Computed values

[r²SCAN+D4] Au(AsF6)F2 (P-1): formation energy = -1.78 eV/atom
[DFT-r2SCAN] V2O(PO4) (P-1): net magnetic moment = 0.09 μB/atom; vs expt.: VP0.5O2.5 (alloy, C2/c): saturation moment per atom 0.0675 μB (2 K, magnetisation)
[DFT-PBE] YTa2Nb2N5 (R-3m): formation energy = -1.21 eV/atom
[DFT-r2SCAN] NaH2PO4 (Fdd2): bulk modulus = 34 GPa
[vdW-DF-cx] NaSmS2 (R-3m) (remark: 4f moments left out): net magnetic moment = 0.00 μB/atom
[DFT-r2SCAN] Li2InAlSn2 (P-4m2): density = 4.62 g/cm³, cohesive energy = 2.87 eV/atom
[r²SCAN+U] FeMo2O4 (I41/amd): largest atomic moment = 3.37 μB, magnetisation = 0.00 T, lead of parallel spins over the best other order = -167 meV per magnetic atom
[DFT-r2SCAN] KSrNb2O6 (P4/mmm): volume = 12.9 Å³/atom